PBEsol predicts that PbSnSeTe (P4/mmm) has a V/N of 30.1 Å³/atom.

Experimentally, Si3N4 (P63/m) has a volume of 10.39 Å³/atom (150 K, diffraction). PET-OMat-S (machine-learned potential) predicts that beta-Si3N4 (started as P63/m) has a V/N of 10.6 Å³/atom.

Tersoff (force field) predicts that Ge7Si3 (R3m) (at 2 GPa) has a V/N of 21.3 Å³/atom.

PBEsol gives Na3Ag2F5 (No. 166) a V/N of 13.1 Å³/atom.

r2SCAN predicts that PbSnSe2 (R-3m) has a V/N of 28.4 Å³/atom.

As measured, unstrained TiMn2 (P63/mmc) has a volume of 13.38 Å³/atom (diffraction). PET-OMat-S (machine-learned potential) predicts that TiMn2 (P63/mmc) (-1% biaxial strain in the (0001) plane) has a V/N of 12.5 Å³/atom.

r2SCAN predicts that LaAg2 (No. 74) has a V/N of 24.3 Å³/atom.

PBEsol predicts that InGaAsP (No. 25) has a V/N of 24.0 Å³/atom.

Experimentally, BaRuO3 (R-3m) has a volume of 13.78 Å³/atom (diffraction). AM05 gives cubic perovskite BaRuO3 (remark: doubtful) a V/N of 12.7 Å³/atom.

PET-MAD-S 1.6 (machine-learned potential) gives HfZrTiN3 (No. 156) (+1.5% biaxial strain in the (0001) plane) a V/N of 11.3 Å³/atom.

PBE predicts that Al2B3N5 (Cm) (-4.5% biaxial strain in the (001) plane) has a V/N of 8.3 Å³/atom.

PET-OMAD-S (machine-learned potential) predicts that Li2NbBiO6 (No. 146) (R3 order with 40% unlike pairs) has a V/N of 11.9 Å³/atom.